Calculated properties

Formula & Space group & System & Theory & Remark & Result & measured \\
\hline
NiPt$_2$Fe & Cmmm & ε$_{biax}$ = +2% in the (001) plane, all other strains zero & PBEsol & - & net magnetization 0.00 Bohr magnetons per atom & - \\
Cu2GaAlO4 & P-3m1 & +3.6% biaxial strain in the (10-10) plane, other dimensions held & PBEsol & - & energy difference ΔE with respect to the unstrained lattice 38.16 meV/atom; ⟨σ$_∥$⟩ (tension positive) 14.88 GPa & - \\
cubic perovskite barium zirconate & - & biaxially strained by +1.2% in the (110) plane & rigid-ion Morse (force field) & without LO-TO splitting & maximum zone-center phonon frequency (no LO-TO splitting) 807 cm^-1 & unstrained BaZrO3 (cubic perovskite, Pm-3m): highest zone-centre phonon 516 cm⁻¹ (single crystal, infrared reflectivity with Kramers-Kronig analysis) \\
SnVTl$_4$F$_{12}$ & P$\bar{3}$m1 & - & PBE & doubtful: it includes the strain energy of another functional's geometry & E$_f$ -2.34 eV atom⁻¹ & - \\
Hg$_5$S$_4$Se & I$\bar{4}$m2 & - & PBEsol & without LO-TO splitting & maximum zone-center phonon frequency (no LO-TO splitting) 264 cm^-1 & - \\
AlB2-type holmium diboride & - & ε$_{biax}$ = +2% in the (0001) plane, all other strains zero & WC & - & average electron speed at the Fermi level 0.486 10⁵ m/s; maximum atom-resolved spin moment 3.774 μ_B & - \\
NaAgH2O2 & Pma2 & - & LDA & - & V/N 9.3 Å³/atom & - \\
Al$_3$GaAu$_2$ & Pmmm & under 3 GPa pressure & WC & - & density of states N(E) averaged over approximately E$_F$ ± 0.2 eV 0.382 states/eV per atom & - \\
TiScO$_3$ & Pm$\bar{3}$m & under 4 GPa pressure & PBEsol & - & V/N 10.8 Å³/atom & - \\
Cu$_3$Co$_3$V$_2$ & C2/m & -3% uniaxial strain parallel to [001] & PBEsol & doubtful & uniaxial stress (tension positive) -4.283 GPa & - \\
LiNbO3-type zinc metastannate & R3c & +2% [11$\bar{2}$0] uniaxial strain, lateral dimensions fixed & PBEsol & - & calculated E$_g$^dir 1.053 eV & unstrained ZnSnO3 (R3c): band gap 3.4 eV \\
L10-ordered GaMn & - & - & PBE & - & V/N 13.5 Å³/atom & - \\